First-principles data

GFN1-xTB (tight binding) predicts that trigonal CSi11 in No. 156 has a calculated band gap of 0.00 eV.

PBE+U gives monoclinic BaFeMn2O6 (barium iron manganese oxide) in No. 12 a formation energy of -2.12 eV/atom.

PBE+SOC gives orthorhombic Ag3Cu3Sb2 (silver copper antimonide) in No. 25 a density of states within about 0.2 eV of the Fermi level of 0.259 states/eV per atom.

DFT-PBEsol gives rhombohedral ScZnAlO4 (scandium zinc aluminum oxide) in No. 160 (ε_biax = -3% in the (0001) plane) a calculated band gap of 3.17 eV.

PET-OMAD-S (machine-learned potential) predicts that hexagonal LiCo6P4 (lithium cobalt phosphide) in No. 187 (ε_biax = +3% in the (10-10) plane) has an energy relative to the unstrained cell of 21.22 meV/atom and a mean in-plane stress, positive in tension of 10.02 GPa.

DFT-PBEsol gives monoclinic HgZnS2 (mercury zinc sulfide) in No. 3 (under uniaxial strain of -2.4% in the [001] direction) a volume of 19.7 Å³/atom.

DFT-PBE predicts that orthorhombic Cs2NiP2 (cesium nickel phosphide) in No. 63 has a net magnetic moment of 0.00 μB/atom.

DFT (r2SCAN) gives AlNbO4 in Pbcn (+2.4% biaxial strain in the (001) plane, other dimensions held) a mean electron effective mass of 1.13 m_e.

DFT-PBE predicts that wurtzite indium arsenide in No. 186 (under uniaxial strain of +1% in the [1-100] direction) has a mean transverse strain of -0.273 %.

In the lab, SrZrO3 (perovskite, Pnma) at ambient pressure shows a Young's modulus of 170 GPa. rVV10 gives cubic SrZrO3 in Pm-3m (at 4.5 GPa) a shear modulus (Hill average) of 95.77 GPa, a Young's modulus (Hill average) of 242.9 GPa, an elastic constant C11 of 356.4 GPa, an elastic constant C12 of 83.67 GPa and an elastic constant C44 of 75.35 GPa.

DFT-PBEsol gives orthorhombic HfVO4 (hafnium vanadium oxide) in No. 65 (ε_biax = -1.5% in the (001) plane) a lattice constant a of 6.429 Å, a lattice constant b of 6.490 Å, a lattice constant c of 3.119 Å, a density of 7.488 g/cm³, a mean distance to the nearest neighbour of 1.938 Å and a shortest distance from V to its first shell of neighbours of 1.883 Å.

Experiment gives ZnGeN2 (Pna21) a volume of 11.40 Å³/atom (diffraction). PET-OMat-S+D3(BJ) (machine-learned potential) gives rhombohedral ZnGeN2 (zinc germanium nitride) in No. 160 a volume of 11.7 Å³/atom.

DFT (LDA) predicts that trigonal InGaSb2 (indium gallium antimonide) in No. 156 has a volume of 30.8 Å³/atom.

SevenNet-l3i5 (machine-learned potential) predicts that tetragonal Y2Sc2InN5 (yttrium scandium indium nitride) in No. 139 (ε_biax = +1% in the (001) plane) has a volume of 13.5 Å³/atom.

PBE+D4 predicts that hexagonal InGaSe2 (indium gallium selenide) in No. 186 has a formation energy of -0.50 eV/atom.

MACE-MPA-0+D3(BJ) (machine-learned potential) predicts that monoclinic La2LuAlO6 (lanthanum lutetium aluminum oxide) in No. 12 (under uniaxial strain of +0.8% in the [001] direction) has a volume of 12.6 Å³/atom.

DFT (LDA) gives hexagonal Ni2PAs in No. 187 (ε_biax = +3% in the (0001) plane) (remark: without LO-TO splitting) a highest zone-center phonon frequency of 353 cm-1.

DFT (r2SCAN) predicts that PbBi in C2/m has a density of states within about 0.2 eV of the Fermi level of 0.527 states/eV per atom.

MACE-MPA-0 (machine-learned potential) gives tetragonal In2PAs in No. 115 an elastic constant C44 of 34.18 GPa, a Poisson's ratio (Hill average) of 0.323, a Vickers hardness (empirical estimate) of 3.683 GPa, a longitudinal speed of sound in a polycrystal of 4.341 km/s, a transverse speed of sound in a polycrystal of 2.218 km/s and an elastic Debye temperature of 243.4 K.

DFT (r2SCAN) gives tetragonal BaSrAsCl in No. 123 a volume of 33.0 Å³/atom.

DFT (r2SCAN) gives HfZrCrN3 in P3m1 (+0.75% uniaxial strain along [1-100]) a net magnetic moment of 0.00 μB/atom.

DFT-PBEsol gives GeBiSbTe4 in I-4m2 a formation energy of -0.02 eV/atom.

DFT-PBE gives rhombohedral Co3PO7 in No. 160 (same cell size and shape as Fe3PO7) a mean distance to the nearest neighbour of 1.757 Å and a mean distance from the Co site to its 4 nearest neighbours of 1.935 Å.

DFT-PBE gives tetragonal PbSn4Se5 (lead tin selenide) in No. 139 (under uniaxial strain of -1.2% in the [100] direction) a lattice constant c of 30.47 Å, a density of 6.362 g/cm³, a mean distance to the nearest neighbour of 3.013 Å, a shortest distance from Se to its first shell of neighbours of 2.998 Å, a longest distance from Se to its first shell of neighbours of 3.107 Å and a mean transverse strain of 0.370 %.

RPBE+D3+SOC predicts that rhombohedral AgAlO2 (silver aluminate) in No. 160 (external pressure of 3 GPa) has a hole mass (harmonic mean over directions) of 1.385 m_e.

DFT-PBE predicts that rhombohedral Al2PAs in No. 160 has a lowest optical phonon at the zone centre (negative if imaginary) of 90.04 cm⁻¹ and a mean electronic relative permittivity of 8.792.

DFT-PBEsol predicts that monoclinic YSc2InN4 (yttrium scandium indium nitride) in No. 10 (ε_biax = +2.4% in the (001) plane) has a hole mass (harmonic mean over directions) of 0.372 m_e, an energy relative to the unstrained cell of 17.48 meV/atom and a mean in-plane stress, positive in tension of 9.305 GPa.

DFT (r2SCAN) gives orthorhombic NiPdGe2 (nickel palladium germanide) in No. 31 a volume of 14.8 Å³/atom.

DFT-PBEsol gives a sheet of MgCdCl4 (+1.5% biaxial strain in its plane) an ionization energy of 7.95 eV.

BLYP predicts that cubic Sc3BSn in No. 221 has a lowest optical phonon at the zone centre (negative if imaginary) of 111.4 cm⁻¹.

RPBE gives cubic TiNbCl6 (titanium niobium chloride) in No. 225 a lowest optical phonon at the zone centre (negative if imaginary) of -52.53 cm⁻¹.

GFN1-xTB (tight binding) gives rhombohedral HfSi4C5 in No. 160 (remark: without LO-TO splitting) a highest zone-center phonon frequency of 852 cm-1.